Calculated properties

rubidium hexafluoroplatinate(IV) (P-3m1), on the lattice of K2PtF6; hybrid DFT (HSE06); calculated band gap: 4.8 eV
Al4C2Si (R3m); DFT (PBE); calculated band gap: 0.0 eV
2H-gallium arsenide, +1.2% uniaxial strain along [0001]; WC; calculated band gap: 0.3 eV; vs measured: unstrained GaAs (phase not stated): band gap 1.4 eV (n+ layer, rounded value)
ZnCo2S4 (Fd-3m); optB86b-vdW; calculated band gap: 0.6 eV
Cd2GeSiO6 (R3); hybrid DFT (HSE06); calculated band gap: 3.8 eV
TaZrC2 (P4/mmm); optB86b-vdW; calculated band gap: 0.0 eV
AlBa3As3 (Cmce), +3% biaxial strain in the (001) plane; DFT (PBEsol); calculated band gap: 0.6 eV
PbTaS2 (P63/mmc); revTPSS; calculated band gap: 0.0 eV; vs measured: band gap 0 eV (a metal, no gap)
LaH2F (P4/mmm); LDA (VWN); calculated band gap: 1.8 eV
NdNiO3 (Pm-3m); DFT (PBE); calculated band gap: 0.0 eV; vs measured: NdNiO3 (insulating perovskite, P21/c): band gap 0.2 eV (optical measurement)
Al2ScLuO6 (P21/c); PBEsol0; calculated band gap: 5.3 eV
HZO (P-4m2); HSE06@PBE; calculated band gap: 6.3 eV
MoWN2 (Cc); DFT (PBEsol); calculated band gap: 0.0 eV
Al3In2NP4 (Cm), +2% biaxial strain in the (010) plane; SCAN; calculated band gap: 0.7 eV
TiZrPbCaO6 (Amm2); hybrid DFT (HSE06); calculated band gap: 4.0 eV
GeGa2Sb2Te7 (P3m1); rVV10; calculated band gap: 0.0 eV